DFT results

In the lab, RbCuZrSe3 (Cmcm) shows a = 3.895 Å (single crystal, 293 K, single-crystal X-ray diffraction, on the paper's own axes).
Q: What does RPBE give for rubidium copper zirconium selenide (RbCuZrSe3) (space group Cmcm)?
A: The cell parameter a is 3.979 angstrom, the b lattice parameter is 16.066 angstrom and the lattice parameter c is 10.371 angstrom.

In the lab, Ni2MnSn (Fm-3m) shows a = 6.053 Å (L21, 298 K).
Q: What does GGA-PBE give for Heusler Ni2MnSn?
A: The cell parameter a is 6.060 angstrom.

Task: estimate the revPBE+D3 result for Ba2B6O9(OH)4 (space group P2_1).
Answer: cell parameter a 6.872 angstrom, b lattice parameter 8.756 angstrom, lattice parameter c 8.497 angstrom and beta 100.80 deg

In experiments on FeSO4·H2O (C2/c), a = 7.04, b = 7.576, c = 7.745 Å (single crystal, 113 K, single-crystal XRD, on the paper's own axes).
Task: estimate the PBE0 result for szomolnokite (FeSO4·H2O) (space group C2/c).
Answer: cell parameter a 6.928 angstrom, b lattice parameter 7.788 angstrom, lattice parameter c 7.696 angstrom and beta 115.37 deg

In the lab, K3B6O10Cl (R3m) shows a = 10.062, c = 8.836 Å (293 K, diffraction).
Q: What does revPBE+D3 give for KBOC (space group R3m)?
A: The cell parameter a is 10.161 angstrom and the lattice parameter c is 8.875 angstrom.

Measurements on NdB4 (P4/mbm) find a = 7.219, c = 4.102 Å (tetragonal).
Q: What does optB88-vdW give for neodymium tetraboride (space group P4/mbm)?
A: The cell parameter a is 7.238 angstrom and the lattice parameter c is 4.125 angstrom.

In the lab, Fe2Mo3O8 (P63mc) shows a = 5.782, c = 10.053 Å (kamiokite).
Q: What does vdW-DF2 give for Fe2Mo3O8 (space group P63mc)?
A: The cell parameter a is 5.937 angstrom and the lattice parameter c is 10.106 angstrom.

In experiments on PbCO3 (Pnma), a = 5.182, b = 8.495, c = 6.144 Å (aragonite type, single crystal, 300 K, Pmcn setting, single-crystal XRD, on the paper's own axes).
Task: estimate the rVV10 result for aragonite-type lead carbonate.
Answer: cell parameter a 6.143 angstrom, b lattice parameter 5.235 angstrom and lattice parameter c 8.586 angstrom

As measured, EuO (Fm-3m) has a = 5.144 Å (rock salt, 300 K).
Q: What does LDA give for EuO (space group Fm-3m)?
A: The cell parameter a is 4.904 angstrom.

In the lab, GeO2 (P42/mnm) shows a = 4.397, c = 2.862 Å (rutile type).
Q: What does optB86b-vdW give for rutile GeO2 (space group P42/mnm)?
A: The cell parameter a is 4.444 angstrom and the lattice parameter c is 2.896 angstrom.

Task: estimate the optB88-vdW result for Rb4Ge(P2S6)2 (space group C2/c).
Answer: cell parameter a 12.176 angstrom, b lattice parameter 7.990 angstrom, lattice parameter c 23.677 angstrom and beta 99.92 deg

When HfGeO4 (I41/a) is measured, a = 4.85, c = 10.5 Å (scheelite).
Task: estimate the rVV10 result for hafnium germanate (space group I4_1/a).
Answer: cell parameter a 4.924 angstrom and lattice parameter c 10.664 angstrom

When BaMoO4 (I41/a) is measured, a = 5.62, c = 12.82 Å (scheelite, X-ray diffraction).
Q: What does optB86b-vdW give for scheelite-type barium molybdate?
A: The cell parameter a is 5.597 angstrom and the lattice parameter c is 12.741 angstrom.

In experiments on YMnO3 (P63cm), a = 6.142, c = 11.401 Å (hexagonal ferroelectric, 293 K, powder neutron diffraction).
Q: What does PBE+U give for YMnO3 (space group P63cm)?
A: The cell parameter a is 6.223 angstrom and the lattice parameter c is 11.519 angstrom.

In the lab, YAg2 (I4/mmm) shows a = 3.701, c = 9.201 Å (MoSi2 type).
Task: estimate the revPBE result for YAg2 intermetallic (space group I4/mmm).
Answer: cell parameter a 3.785 angstrom and lattice parameter c 9.344 angstrom

Measurements on Mg2Si (Fm-3m) find a = 6.34 Å (antifluorite).
Task: estimate the PBE0 result for magnesium silicide (space group Fm-3m).
Answer: cell parameter a 6.331 angstrom

Experimentally, CoNb2O6 (Pbcn) has a = 14.134, b = 5.702, c = 5.038 Å (orthorhombic columbite, 2.5 K, Pbcn setting, diffraction, on the paper's own axes).
Q: What does PBE0 give for columbite cobalt niobate?
A: The cell parameter a is 14.143 angstrom, the b lattice parameter is 5.736 angstrom and the lattice parameter c is 5.032 angstrom.

Task: estimate the r2SCAN+D4 result for thallium tin sulfide (Tl2SnS3) (space group C2/m).
Answer: cell parameter a 23.240 angstrom, b lattice parameter 3.874 angstrom, lattice parameter c 7.439 angstrom and beta 93.05 deg

In the lab, La5Si3 (I4/mcm) shows a = 7.953, c = 14.04 Å (Cr5B3 type).
Task: estimate the r2SCAN0 result for La5Si3 (space group I4/mcm).
Answer: cell parameter a 8.033 angstrom and lattice parameter c 14.073 angstrom

Task: estimate the GGA-PBEsol result for Cs2ZnGe3S8 (space group P2_1/c).
Answer: cell parameter a 7.229 angstrom, b lattice parameter 16.843 angstrom, lattice parameter c 14.997 angstrom and beta 121.65 deg

Task: estimate the revTPSS result for K3Cr2P3S12 (space group P2_1/c) (remark: it relaxed far from the starting structure).
Answer: cell parameter a 10.038 angstrom, b lattice parameter 12.800 angstrom, lattice parameter c 19.446 angstrom and beta 113.54 deg

When AgCl (Fm-3m) is measured, a = 5.55 Å (298 K).
Q: What does PBE+D3 give for B1 silver chloride?
A: The cell parameter a is 5.511 angstrom.

Measurements on CuZn (Pm-3m) find a = 2.94 Å (β', B2, phase below 450 °C).
Task: estimate the GGA-PBE result for beta-brass (CuZn) (space group Pm-3m).
Answer: cell parameter a 2.964 angstrom

Task: estimate the GGA-PBEsol result for HgCdSBr (space group Cmmm).
Answer: cell parameter a 9.528 angstrom, b lattice parameter 16.545 angstrom and lattice parameter c 5.396 angstrom